DFT results

| Crystal | Symmetry | Case | measured | Method | Remark | Result |
|---|---|---|---|---|---|---|
| Ba4Zn4N | I4/mmm | - | - | HSE03 | - | density of states within about 0.4 eV of the Fermi level 0.660 states/eV per atom |
| Au5Ag4 | I4/mmm | neutral silver self-interstitial, 27-atom cell | - | TM | - | density of states within about 0.4 eV of the Fermi level 0.293 states/eV per atom |
| Nb2Ru | I4/mmm | neutral niobium vacancy, 27-atom cell | - | GGA-PBEsol | doubtful | density of states within about 0.4 eV of the Fermi level 0.781 states/eV per atom |
| 2H-vanadium(IV) sulfide | - | - | - | vdW-DF-C09 | - | density of states within about 0.4 eV of the Fermi level 0.638 states/eV per atom; spin polarisation near the Fermi level -7.96 %; largest spin moment on one atom 0.526 μB |
| La2CoSi | R3m | neutral silicon vacancy, 28-atom cell | - | HSE | - | density of states within about 0.4 eV of the Fermi level 0.783 states/eV per atom |
| Nb3Ir | Pm-3n | lead-for-iridium substitution, 1 in 8 | - | GGA-PBEsol | - | density of states within about 0.4 eV of the Fermi level 0.831 states/eV per atom |
| tetragonal yttrium disilicide | - | - | - | AM05 | - | density of states within about 0.4 eV of the Fermi level 0.453 states/eV per atom |
| Heusler VNi2Al | - | iron-for-nickel substitution, 1 in 16 | - | GGA-PBEsol | - | density of states within about 0.4 eV of the Fermi level 1.055 states/eV per atom; spin polarisation near the Fermi level 0.95 %; net spin moment of the cell 0.730 μB; largest spin moment on one atom 0.621 μB |
| palladium (Pd) | Cmcm | - | - | mBEEF | - | density of states within about 0.4 eV of the Fermi level 1.751 states/eV per atom |
| HfCuGe2 | P4/nmm | - | - | AM05 | - | density of states within about 0.4 eV of the Fermi level 0.367 states/eV per atom |
| pentavanadium octasulfide (V5S8) | C2/m | - | ordered moment 1.5 μB (for V, neutron diffraction) | AM05 | - | density of states within about 0.4 eV of the Fermi level 0.819 states/eV per atom; spin polarisation near the Fermi level 17.36 %; largest spin moment on one atom 1.725 μB |
| Nb6VPd | I4/mmm | platinum-for-palladium substitution, 1 in 4 | - | optB88-vdW | - | density of states within about 0.4 eV of the Fermi level 1.036 states/eV per atom |
| Cu2Al3 | P-3m1 | tantalum-for-copper substitution, 1 in 18 | - | HSE | - | density of states within about 0.4 eV of the Fermi level 0.226 states/eV per atom |
| Ta5B2Ge | Fmmm | Hf substituting for Ta (4-fold site), 1 in 20 | - | HSE | - | density of states within about 0.4 eV of the Fermi level 0.294 states/eV per atom |
| Hf4NbVGe4 | P4/m | - | - | GGA-PBEsol | - | density of states within about 0.4 eV of the Fermi level 0.554 states/eV per atom; shear modulus (Hill average) 101.2 GPa; Young's modulus (Hill average) 250.4 GPa; highest zone-centre vibration of the computed cell 278.9 cm⁻¹; energy of mixing from Hf2NbGe2 and Hf2VGe2 in the P4/mbm structure 4.255 meV/atom; Poisson's ratio (Hill average) 0.237 |
| Ca2FeN2 | C2/m | carbon-for-nitrogen substitution (next to 2 Fe), 1 in 12 | - | r²SCAN | not the ground state | density of states within about 0.4 eV of the Fermi level 0.207 states/eV per atom; spin polarisation near the Fermi level -26.20 %; net spin moment of the cell 13.23 μB; largest spin moment on one atom 2.066 μB |
| Ba2Rh | P42/mnm | - | - | r²SCAN | - | density of states within about 0.4 eV of the Fermi level 0.792 states/eV per atom |
| Ru2Si | Pnma | lead-for-ruthenium substitution (site 1 of 2), 12.5% Pb | - | HSE | - | density of states within about 0.4 eV of the Fermi level 0.348 states/eV per atom |
| TaNbW6 | P4/mmm | neutral antisite niobium on the tantalum sublattice, 32-atom cell | - | r²SCAN+rVV10 | - | density of states within about 0.4 eV of the Fermi level 0.386 states/eV per atom |
| BaCaMg4Bi4 | Cmmm | - | - | PBEsol+D3 | - | density of states within about 0.4 eV of the Fermi level 0.113 states/eV per atom |
| Ti3ZnC2 MAX phase | - | magnesium-for-titanium substitution (3-fold site), 1 in 24 | - | r²SCAN | - | density of states within about 0.4 eV of the Fermi level 0.433 states/eV per atom |
| Rh2AgSn4 | R-3m | - | - | r²SCAN+rVV10 | - | density of states within about 0.4 eV of the Fermi level 0.393 states/eV per atom |
| Ba3MgY3Se8 | R-3m | phosphorus-for-selenium substitution (6-fold site), 1 in 16 | - | HSE | - | density of states within about 0.4 eV of the Fermi level 0.153 states/eV per atom |
| Sr2N2Cl | C2/c | neutral N vacancy, 30-atom cell | - | HISS | - | density of states within about 0.4 eV of the Fermi level 0.119 states/eV per atom |